Calculated properties

rhombohedral Al2GaIn2P5 [R3m], (11-20) facet, 8.0 Å film by PBEsol → ionization potential 5.50 eV
SrCdSbF [P4/nmm], (100) surface, 4.4 Å film by RPBE → ionization potential 3.43 eV
Zr2Se3S [Cm], sheet, 2 layers by revTPSS (remark: doubtful) → ionization potential 5.73 eV
chalcopyrite ZnSnP2 [I-42d], (110) surface, 6.0 Å film by PBEsol → ionization potential 5.18 eV [expt.: ZnSnP2 (I-42d): ionisation energy = 5.2 eV]